Simulation summary

Formula & Symmetry & System & Functional & Remark & Result & observed \\
\hline
ordered Mg₀.₅Zn₀.₅O & Pmn2₁ & (001) plane strained biaxially by +1.6%, remaining dimensions unchanged & PET-MAD-S 1.6 (machine-learned potential) & - & energy relative to the unstrained structure 5.698 meV/atom; average in-plane stress (σ_xx + σ_yy)/2 (tensile > 0) 4.678 GPa & - \\
MgPb4S3Se2 & Cm & - & DFT (PBE) & - & lattice parameter a 13.97 Å; cell length b 4.195 Å; c-axis length 10.45 Å; crystal density 6.908 g/cc; mean distance to the closest neighbouring atom 2.819 Å; conventional unit-cell parameter β 119.6 degrees & - \\
CsPbCl2Br & P4/mmm & - & PBEsol+D3(BJ) & - & min. optical phonon freq. at Γ (imag. as negative) -36.19 1/cm & - \\
ordered Sr₀.₅Ba₀.₅TiO₃ & Fm3̄m & - & rigid-ion Morse (force field) & - & average volume per atom 12.5 Å^3/atom & - \\
SiZr2TiO8 & C2/m & - & DFT (PBEsol) & - & average volume per atom 10.9 Å^3/atom & - \\
ScNbO4 & P-4m2 & - & DFT (PBEsol) & doubtful & hole eff. mass (directional harmonic avg.) 1.335 m_0 & - \\
B1 GdN & - & biaxially strained by -0.5% in the (110) plane & r²SCAN+D3(BJ) & - & highest spin magnetic moment among all atomic sites 6.790 Bohr magnetons & GdN (Fm-3m): ordered moment = 7 μB (film, 79.4 nm, for Gd, SQUID saturation magnetisation) \\
TaMoS₄ & P6̄m2 & biaxially strained by +1% in the (0001) plane & PBE+D3(BJ) & without LO-TO splitting & maximum zone-center phonon frequency (no LO-TO splitting) 441 1/cm & - \\